compound  space group  case  expt.  functional  remark  result
Cr$_2$Sr$_4$C  I4$_1$/amd  -  -  SevenNet-l3i5 (machine-learned potential)  not the ground state  min. optical phonon freq. at Γ (imag. as negative) 34.27 cm-1
ordered In$_{0.5}$Al$_{0.5}$S  I4/mcm  -  -  r2SCAN+rVV10  -  E$_f$ -1.06 eV atom⁻¹
AgInTe$_2$ (silver indium telluride)  P2$_1$  -  AgInTe2 (I-42d): formation enthalpy = -115.1 kJ/mol (powder, 298 K, solid-state EMF at 420-489 K)  SevenNet-l3i5 (machine-learned potential)  -  E$_f$ -0.28 eV atom⁻¹
Cu$_7$Ni$_5$  P3m1  at 4.5 GPa  -  SOGGA  -  D(E) averaged from about 0.4 eV below to about 0.4 eV above E$_F$ 0.927 states/eV per atom; degree of spin polarisation around E$_F$ -33.47 %; maximum site-projected spin moment 0.449 μB
In$_6$O  R$\bar{3}$m  -  -  DFT (PBEsol)  without LO-TO splitting  highest Γ-point phonon frequency 491 cm-1
In3GaSb4  I-42m  -  -  r2SCAN meta-GGA  -  energy relative to the ordered P$\bar{4}$m2 structure -4.585 meV atom⁻¹
RhNiCo$_2$W$_2$  C2  +1.6% biaxial strain in the (001) plane  -  r2SCAN meta-GGA  -  d$_{max}$ from Co to its first coordination shell 2.785 Å; ε$_{zz}$ (z normal to the (001) plane) -1.126 %
CS$_2$ (carbon disulfide)  Cmce  +4.5% biaxial strain in the (010) plane  -  DSH  -  theoretical electronic band gap 6.15 eV
Fe4CoSn2  R-3m  at 6 GPa  -  SevenNet-0 (machine-learned potential)  -  mean atomic volume 13.5 Å^3/atom
MnIn$_3$Co$_2$S$_8$  R$\bar{3}$m  -  -  HSE06 hybrid DFT  -  maximum site-projected spin moment 4.232 μB
ordered Mg$_2$Zn$_{0.5}$Hg$_{0.5}$As$_2$  P3m1  -4.5% uniaxial strain along [0001]  -  DFT-LDA  -  mean atomic volume 19.6 Å^3/atom
FeZrSi  P4/nmm  -  -  HISS  without LO-TO splitting  highest Γ-point phonon frequency 429 cm-1
MgCd4Te5  R3m  -  -  GW (G0W0 from PBEsol)  -  theoretical minimum direct band gap 1.582 eV
Zr2Rh  I4/mmm  -  Zr2Rh (I4/mcm): band gap = 0 eV (a metal, no gap)  DFT (PBEsol)  -  theoretical electronic band gap 0.00 eV
CuPdPtV  F$\bar{4}$3m  -  -  r2SCAN meta-GGA  -  mean atomic volume 13.8 Å^3/atom
ZrTiGe2O8  I-4  +2.4% biaxial strain in the (001) plane, other dimensions held  -  HSE06 hybrid DFT  -  theoretical minimum direct band gap 4.127 eV; hole effective mass m$_h$* harmonically averaged over directions 0.942 mₑ; ΔE vs. the undeformed cell 21.56 meV atom⁻¹; average in-plane stress (σ$_{xx}$ + σ$_{yy}$)/2 (tensile > 0) 13.82 GPa
LuSiO  R$\bar{3}$m  +3.38% shear strain between [11-20] and [1-100]  -  B3LYP  -  theoretical minimum direct band gap 2.129 eV; ΔE vs. the undeformed cell 4.178 meV atom⁻¹; shearing stress (τ) 2.357 GPa
anhydrous copper nitroprusside (CuFeC$_5$N$_6$O)  -  -  -  r2SCAN meta-GGA  -  mean atomic volume 19.5 Å^3/atom
NaSrPbNbO6  F-43m  -  -  r2SCAN meta-GGA  -  m$_e$* 0.29 mₑ
W$_2$ZrNbC$_4$  Imma  Imma order with 62% unlike pairs  -  r2SCAN+rVV10+SOC  -  theoretical electronic band gap 0.00 eV
CsIn3  I-4m2  -0.5% uniaxial strain along [001]  unstrained CsIn3 (I-4m2): a = 7.047, c = 16.803 Å (diffraction)  HSE06 hybrid DFT  -  a 7.167 Å; unit-cell parameter c 16.86 Å; ρ 5.491 g/cc; ⟨d$_{NN}$⟩ 3.188 Å; shortest bond length from Cs to its first coordination sphere 4.005 Å; d$_{max}$ from Cs to its first coordination shell 4.654 Å
V$_5$ZrC$_4$  P3m1  on the lattice of ZrTi5C4  -  rev-vdW-DF2  -  theoretical electronic band gap 0.00 eV
C11b AlCr$_2$  -  -2% uniaxial strain along [100]  -  PBEsol+DMFT  -  max. long-lived d moment (PM state) 0.260 μB; highest instantaneous on-site magnetic moment of the d electrons 1.941 μB; ratio of the quasiparticle effective mass to the band mass 1.321
CrIBr$_2$  C2  spins alternating (001) planes  -  r2SCAN+rVV10  -  mean atomic volume 29.7 Å^3/atom
C$_9$Si$_7$  P3m1  -  -  r2SCAN meta-GGA  -  mean atomic volume 10.3 Å^3/atom
NiMnCoFe$_3$  P4mm  -  -  optB86b-vdW  -  theoretical electronic band gap 0.00 eV
β-MnO2  P42/mnm  -  -  DFT-LDA  -  magnetization M 0.00 Bohr magnetons per atom
PtCu$_3$Ag$_3$  Cmcm  +0.5% biaxial strain in the (100) plane  -  r2SCAN meta-GGA  -  a 3.939 Å; unit-cell edge length b 26.13 Å; unit-cell parameter c 3.975 Å; ρ 11.52 g/cc; ⟨d$_{NN}$⟩ 2.633 Å; shortest bond length from Cu to its first coordination sphere 2.470 Å
GaAl6NAs6  Cm  -2.4% uniaxial strain along [100]  -  LMBJ  -  theoretical minimum direct band gap 1.195 eV
TaSiC$_2$  Pmm2  -  -  r2SCAN meta-GGA  -  D(E) averaged from about 0.2 eV below to about 0.2 eV above E$_F$ 0.303 states/eV per atom; average Fermi velocity 4.167 10⁵ m/s
Rb2K2CdBi2  R-3m  -1% biaxial strain in the (10-10) plane  -  r2SCAN meta-GGA  -  m$_e$* 0.20 mₑ
Ta2MnFeIr2Al2  P-4m2  -  -  MS0  -  theoretical electronic band gap 0.00 eV